Q: What does GGA-PBE give for trigonal Te (P3_121)?
A: The bulk modulus B_0 is 21 GPa.
Measurements on it find a bulk modulus of 23.3 GPa (298 K).

Q: What does RPBE give for Co3ZnN (Pm-3m) (no spin) (remark: doubtful: it includes the strain energy of another functional's geometry)?
A: The ΔE vs. the FM-initialized calculation is 61.31 meV per Co atom.

Task: estimate the r2SCAN+rVV10 result for CdO2Sn (Cm) (using the SnGeO2 cell parameters).
Answer: calculated bandgap 0.93 eV

Q: What does SCAN give for cubic PbTiO3 (Pm-3m) (started as Pm-3m)?
A: The total energy with respect to the P4mm structure is 21.74 meV atom⁻¹.

Task: estimate the GGA-PBEsol result for wurtzite ZnS (P63mc) (started as wurtzite).
Answer: density 4.203 g/cm³, mean distance to the closest neighbouring atom 2.320 angstrom, a-axis length 3.783 angstrom, cell length c 6.211 angstrom and minimum distance from Zn to any other atom 2.320 angstrom
In experiments on ZnS (P63mc), the density is 4.09 g/cm³ (wurtzite 2H, X-ray density) and a = 3.811, c = 6.234 Å (wurtzite, from (10-10) surface unit mesh, LEED intensity analysis).

Q: What does PET-OMat-S (machine-learned potential) give for 6H-SiC (P63mc) (+2.4% biaxial strain in the (11-20) plane)?
A: The volume is 10.9 A^3/atom.
Measurements on unstrained SiC (6-layer polytype, P63mc) find a volume of 10.36 Å³/atom (diffraction).

Task: estimate the GGA-PBEsol result for AlGa2N3 (Immm) ([100] axis strained uniaxially by -2%).
Answer: static dielectric constant ε_0 36.9

Task: estimate the PET-MAD-S 1.6 (machine-learned potential) result for Au2Sb (Fd-3m).
Answer: volume 20.8 A^3/atom